CdI2-type FeBr₂, ultrathin sheet, 2-layer-thick film by rev-vdW-DF2 => vacuum work function 5.4 eV
AgPAsI (space group Pmm2), Si substituting for As, 1 in 8 by GGA-PBEsol => cell length a 3.536 Å, unit-cell edge length b 4.287 Å, c lattice constant 6.032 Å, average nearest-neighbor distance at the doped site 2.313 Å, volumetric strain based on volume per atom -0.368 %
Sn₆ZnMgO₈, ultrathin sheet by HSE06@PBE (remark: doubtful) => electron affinity (EA) 2.5 eV
triclinic HgZn₃Cd₈S₂Se₁₀ (space group P1), arsenic substitutional on selenium (site 4 of 10), site fraction 1/10 by r²SCAN (remark: doubtful: it includes the strain energy of another functional's geometry) => substitution energy 1.9 eV
NbWS4 (space group Pm) by r²SCAN => D(E) averaged from about 0.2 eV below to about 0.2 eV above E_F 0.405 states/eV per atom
monoclinic Si₅C₃Sn₂ (space group Cm) by MACE-MPA-0 (machine-learned potential) => bulk modulus K 37 GPa
tetragonal Cr₂BaAs₂ (space group I4/mmm), (1 0 1) surface plane, film 7.6 angstroms in thickness by r²SCAN (remark: not the ground state) => net magnetic moment μ 0.7 μ_B/atom
trigonal ordered Cd₀.₅Hg₀.₅Se (space group P3m1), neutral mercury vacancy, 36 atoms/cell by GGA-PBE => calculated gap between the highest occupied and lowest unoccupied levels 0.000 eV
Hf2NbN3 (space group P-3m1) by GGA-PBE => cell length a 3.188 Å, c lattice constant 7.756 Å, calculated density 11.96 g cm⁻³, mean distance to the closest neighbouring atom 2.233 Å, minimum atomic pair distance r_min 2.216 Å
orthorhombic Ti₂CN (space group Pmmn), (0 1 0) surface plane, film 6.4 angstroms in thickness by GGA-PBEsol => surface energy per unit area 1.6 J m-2
Hg2MgSTe2 (space group Imm2), (100) surface, 4.5 Å film by HSE06 => ionisation energy 5.7 eV
rhombohedral Al₂Ga₃P₂As₃ (space group R3m), (112̄0) surface plane, film 6.0 angstroms in thickness by GGA-PBE => surface energy per unit area 0.7 J m-2
orthorhombic ordered AlSe₀.₅S₀.₅ (space group Pmn2₁), (1 0 0) surface plane, film 7.5 angstroms in thickness by GGA-PBE => ionisation energy 5.9 eV
Zn2SeTe (space group R3m), (11-20) surface, 6.2 Å film by HSE06 => ionisation energy 6.0 eV
monoclinic ordered In₀.₇₅Ga₀.₂₅Te (space group Pm), ultrathin sheet, 3-layer-thick film by HSE06@PBE => calculated direct band gap 1.205 eV
triclinic CdZn₂SSe₂ (space group P1) by LAK (remark: doubtful: it includes the strain energy of another functional's geometry) => enthalpy of mixing ΔH_mix from the R3 end members Cd₃SSe₂ and Zn₃SSe₂ 11.05 meV atom⁻¹
CaO (space group I4/mmm), under +3% of biaxial strain in the (001) plane by HSE06@PBE => calculated widest DOS gap near the Fermi level E_F 5.464 eV, calculated gap between the highest occupied and lowest unoccupied levels 5.464 eV [lab value: unstrained CaO (Fm-3m): optical gap 6.9 eV (at an unstated temperature)]
tetragonal AlCoPt (space group I4mm), (1 0 0) surface plane, film 4.1 angstroms in thickness by LDA => D(E) averaged from about 0.2 eV below to about 0.2 eV above E_F 1.126 states/eV per atom, degree of spin polarisation around E_F -54.57 %, largest local spin magnetic moment μ_spin 1.715 Bohr magnetons
rhombohedral Bi (space group R3̄m), (112̄0) surface plane, film 4.5 angstroms in thickness by GGA-PBEsol => surface energy per unit area 0.3 J m-2 [lab value: Bi (phase not stated): mean surface energy 0.55 J/m² (523 K, approximate value)]
monoclinic NiPS₃ (space group C2/m), chlorine substitutional on sulfur (site 1 of 2), site fraction 1/18 by PBE+D3(BJ) (remark: doubtful) => total magnetic moment per cell 0.086 Bohr magnetons, largest local spin magnetic moment μ_spin 1.080 Bohr magnetons
rhombohedral Ti₃CdZnO₈ (space group R3m) by WC (remark: doubtful: it includes the strain energy of another functional's geometry) => enthalpy of mixing ΔH_mix from the R3̄m end members Zn₂Ti₃O₈ and Cd₂Ti₃O₈ 14.66 meV atom⁻¹
Bi2SeSCl2 (space group Pmc21) by PBE+D3(BJ) => avg. distance from Se to its 3 NNs 2.797 Å
rutile TiO₂ by r2SCAN+rVV10 (remark: doubtful: it includes the strain energy of another functional's geometry) => ΔE_f -3.4 eV/atom [lab value: formation enthalpy -945 kJ/mol (rutile, 298 K)]
orthorhombic Al₂CrMnO₄Cl₄ (space group Fmm2), ultrathin sheet, 1-layer by vdW-DF-cx (remark: doubtful) => ionisation energy 6.1 eV